Within DFT (PBEsol), Cd6S3SeTe2 in P3m1 (+3% biaxial strain in the (11-20) plane, other dimensions held) is found to have an E(ε) − E(0) of 18.36 meV atom⁻¹ and an avg. in-plane stress (+ = tension) of 3.306 GPa.

Within MACE-MPA-0 (machine-learned potential), O6SnTe2 in P21/c (remark: without LO-TO splitting) is found to have a maximum zone-center phonon frequency (no LO-TO splitting) of 730 cm-1.

LuMn3Ni4O12 in Im-3 was studied in DFT (r2SCAN), where its maximum site-projected spin moment equals 3.810 μB.

Within DFT (PBE), CSi2 in P3m1 is found to have an average volume per atom of 12.9 Å³ per atom.

Within DFT (PBEsol), CoAg in Cmmm (on the lattice of CoCu) is found to have a net spin moment of 0.72 μB/atom.

Within DFT (PBEsol), CuO2 in Fd-3m (remark: doubtful: it includes the strain energy of another functional's geometry) is found to have a ΔE relative to Cmcm of 14.43 meV atom⁻¹.

Within HSE06@PBE, Al2Se3 in P-3m1 (+2.4% uniaxial strain along [1-100]) is found to have a calculated energy gap of 0.84 eV. Experimentally, unstrained Al2Se3 (wurtzite, P63mc) has a band gap of 3.1 eV (298 K).

Within DFT (LDA), GeSi2 in I-4m2 is found to have an average volume per atom of 20.2 Å³ per atom.

Within DFT (PBEsol), famatinite Cu3S4Sb ((100) biaxial strain, ε = -1.5%) is found to have a calculated energy gap of 0.00 eV. Experiment gives unstrained Cu3S4Sb (famatinite, I-42m) a band gap of 0.74 eV (298 K).

IrO4Ti in Cmmm (uniaxial strain ∥ [001]: -2%) was studied in MACE-MPA-0 (machine-learned potential), where its softest optical mode frequency at q = 0 (negative if unstable) equals -154.2 cm-1.

Within DFT (PBE), MnRu2Ge in Fm-3m is found to have an electronic density of states near the Fermi level (within about 0.2 eV) of 0.641 states/eV per atom, an average electron speed at the Fermi level of 2.911 10⁵ m/s, a spin polarisation in the vicinity of the Fermi level of 92.83 % and a maximum site-projected spin moment of 2.978 μB. As measured, it has an ordered moment of 3.8 μB (for Mn, neutron diffraction).

CaO6SrTi2 in Pmm2 ((001) biaxial strain, ε = -1.5%) was studied in DFT (PBE), where its E(ε) − E(0) equals 2.640 meV atom⁻¹ and its avg. in-plane stress (+ = tension) equals -1.732 GPa.

tetragonal perovskite O3SnSr (P = 2.5 GPa) was studied in rigid-ion Morse (force field), where its ΔH relative to Pm-3m equals -5.04 meV atom⁻¹.

TiMoN2 in Pmm2 was studied in vdW-DF-cx, where its ΔH_f equals -1.51 eV per atom.

Within DFT (PBEsol), GaNiSn in I4mm is found to have an average volume per atom of 17.0 Å³ per atom.

Within DFT (r2SCAN), GeN8Si5 in Pm is found to have an a-axis lattice constant of 7.659 Å, a lattice parameter b of 2.934 Å, a c-axis lattice parameter of 7.684 Å, a density ρ of 3.603 g/cc, a mean nearest-neighbour (NN) spacing of 1.736 Å and a β (conventional cell) of 119.8 °.

Within revPBE, a free-standing 2D crystal of Cl2P2VZr (remark: doubtful) is found to have a work function Φ of 4.94 eV.

Within DFT (PBEsol), O9Pb3TiZr2 in Amm2 is found to have a harmonic mean of the directional hole effective masses of 0.541 m_0.

Within GLLB-SC, SSe3Sn4 in Pm is found to have an effective mass of electrons of 0.19 m_0.

GeSn in I-4m2 (P = 4 GPa) was studied in DFT (r2SCAN), where its average volume per atom equals 21.9 Å³ per atom.

pyrite-type PdSe2 was studied in r2SCAN+rVV10, where its electronic density of states near the Fermi level (within about 0.4 eV) equals 0.541 states/eV per atom.

Within optB88-vdW, GeSi in R-3m (lattice parameters set to SiSn values) is found to have a calculated energy gap of 0.00 eV. In the lab, Si0.5Ge0.5 (alloy, amorphous) shows an optical gap of 1.43 eV (film, hydrogenated a-Si,Ge:H, about 50 at.% Ge, magnetron sputtered, Tauc plot).

Al2PSb in R-3m was studied in DFT (PBEsol), where its softest optical mode frequency at q = 0 (negative if unstable) equals 111.1 cm-1.

Within LAK, Al4CoMo2Rh in R-3m (P = 12 GPa) is found to have an electronic density of states near the Fermi level (within about 0.2 eV) of 0.703 states/eV per atom, a spin polarisation in the vicinity of the Fermi level of -74.48 % and a maximum site-projected spin moment of 1.682 μB.

Within Stillinger-Weber (force field), Hg4Te3Se in P-43m is found to have an average volume per atom of 32.2 Å³ per atom.

Within DFT (LDA), CoNiRu2 in P-6m2 (lattice parameters set to Ru2PtNi values) is found to have an electronic density of states near the Fermi level (within about 0.2 eV) of 1.232 states/eV per atom, a spin polarisation in the vicinity of the Fermi level of 10.31 % and a maximum site-projected spin moment of 1.018 μB.

Within DFT (PBE), MoNb in Pm-3m is found to have a K_0 of 215 GPa.

CuInO2 in Pna21 was studied in PW91 (remark: doubtful: it includes the strain energy of another functional's geometry), where its ΔH_f equals -0.93 eV per atom.

L11 CoPt in R-3m was studied in DFT (PBEsol), where its net spin moment equals 1.05 μB/atom. In experiments on CoPt (tetragonal, P4/mmm), the saturation moment per atom is 1.18 μB.

Within DFT (PBEsol), AlGa5P5Sb in P3m1 (lattice parameters set to Ga5AlAs5Sb values) is found to have a VRH shear modulus G of 40.70 GPa, a VRH Young's modulus of 95.08 GPa, an elastic modulus C11 of 106.3 GPa, an elastic modulus C12 of 23.04 GPa, an elastic modulus C13 of 12.39 GPa and an elastic modulus C33 of 121.2 GPa.

A free-standing 2D crystal of ReS4W was studied in DFT (LDA), where its work function Φ equals 4.66 eV.

C3Si6Sn in Cm was studied in GFN1-xTB (tight binding), where its electronic density of states near the Fermi level (within about 0.2 eV) equals 0.314 states/eV per atom.